Volume: calculated and measured

Li2SiO3 (Cmc21): experiment: 9.84 Å³/atom (diffraction); 9.83 Å³/atom (298 K, diffraction) | calculated: PBE0 9.8 Å³/atom; SevenNet-0 (machine-learned potential) 10.2 Å³/atom; r²SCAN 9.75 Å³/atom; PET-OMat-S (machine-learned potential) 10.1 Å³/atom; LDA 9.35 Å³/atom; r2SCAN+rVV10 9.645 Å³/atom; HSE06 9.8 Å³/atom; rev-vdW-DF2 9.91 Å³/atom
BiNbO4 (Pnna): experiment: 13.83 Å³/atom (diffraction) | calculated: revPBE 14.97 Å³/atom; PBE 14.5 Å³/atom; revPBE+D3 13.96 Å³/atom; r²SCAN 14 Å³/atom; PBE0 13.97 Å³/atom; LDA 13.37 Å³/atom; PBE+D3 14.01 Å³/atom; PBEsol 13.81 Å³/atom
cryolite-type Na3DyCl6: experiment: 25.48 Å³/atom (293 K, diffraction) | calculated: PBE 26.32 Å³/atom
Sr2V3O8(OH) (P21/m): experiment: 12.64 Å³/atom (293 K, diffraction) | calculated: r2SCAN+U 12.63 Å³/atom